{"compound": "orthorhombic CsSnBr3", "space_group": "Pnma", "method": "PBEsol", "V/N [Å³/atom]": 35.8}
{"compound": "ZrIr4Ga", "space_group": "F-43m", "method": "LDA", "density of states within about 0.2 eV of the Fermi energy [states/eV per atom]": 0.974}
{"compound": "Ga2Al2Sb3As", "space_group": "Pm", "method": "PET-OMat-S (machine-learned potential)", "B0 [GPa]": 49}
{"compound": "Cd2MnSeTe2", "space_group": "Imm2", "system": "-3% biaxial strain in the (001) plane, other dimensions held", "method": "HSE06", "net spin moment [Bohr magnetons per atom]": 0.83}
{"compound": "Cu12As4S13", "space_group": "I-43m", "system": "+2% biaxial strain in the (001) plane, other dimensions held", "expt.": "Cu12As4S13 (I-43m): band gap 1.75 eV (nanostructure)", "method": "PBE", "theoretical band gap [eV]": 0.00}
{"compound": "β-manganese dioxide", "space_group": "P4_2/mnm", "system": "+1% uniaxial strain parallel to [001]", "method": "revPBE", "net spin moment [Bohr magnetons per atom]": 0.00}
{"compound": "BaPbZr2O6", "space_group": "Amm2", "system": "at p = 9 GPa", "method": "PBEsol", "CBM effective mass [m₀]": 0.59}
{"compound": "Sb2SeTe2", "system": "sheet", "method": "PBEsol", "remark": "doubtful", "CBM depth below vacuum [eV]": 4.15}
{"compound": "GeSSe", "space_group": "P3m1", "method": "r²SCAN+rVV10", "V/N [Å³/atom]": 21.4}
{"compound": "LiAgO", "space_group": "I4/mmm", "system": "initial symmetry I-4m2", "method": "PBE", "volumetric mass density [g/cm3]": 5.291, "avg. NN distance rNN [Å]": 1.999, "length of lattice vector a [Å]": 9.279, "lattice parameter c [Å]": 3.815, "smallest separation between any silver atom and another atom [Å]": 2.108}
{"compound": "ε-cobalt monosilicide", "system": "(001)-plane biaxial strain: +3.6%", "method": "MACE-MPA-0 (machine-learned potential)", "total energy per atom referenced to zero strain [meV atom⁻¹]": 34.50, "mean biaxial stress (tension positive) [GPa]": 13.15}
{"compound": "RuNiGeSi", "space_group": "P4mm", "method": "PBEsol", "remark": "without LO-TO splitting", "maximum zone-center phonon frequency (no LO-TO splitting) [cm⁻¹]": 364}
{"compound": "1T-hafnium disulfide", "space_group": "P-3m1", "method": "rev-vdW-DF2", "G_Hill [GPa]": 29.50, "Young's modulus (Voigt–Reuss–Hill average) [GPa]": 72.11, "second-order elastic constant C11 [GPa]": 151.3, "second-order elastic constant C12 [GPa]": 28.87, "second-order elastic constant C13 [GPa]": 11.88}
{"compound": "Pb7Se6Te", "space_group": "C2/m", "method": "PET-OMat-S (machine-learned potential)", "G_Hill [GPa]": 22.00, "Young's modulus (Voigt–Reuss–Hill average) [GPa]": 56.35, "Poisson's ratio νH in the Hill approximation": 0.281, "isotropic aggregate VP [km s⁻¹]": 3.020, "isotropic aggregate VS [km s⁻¹]": 1.667, "elastic Debye temperature θD [K]": 176.6}
{"compound": "4H-germanium", "space_group": "P6_3/mmc", "system": "(0001)-plane biaxial strain: +0.75%", "expt.": "unstrained Ge (Fd-3m): volume 22.63 Å³/atom (298 K, diffraction)", "method": "CHGNet 0.3.0 (machine-learned potential)", "V/N [Å³/atom]": 23.9}
{"compound": "LiLaTa2O7", "space_group": "I-4m2", "method": "AM05", "theoretical Eg^dir [eV]": 2.401}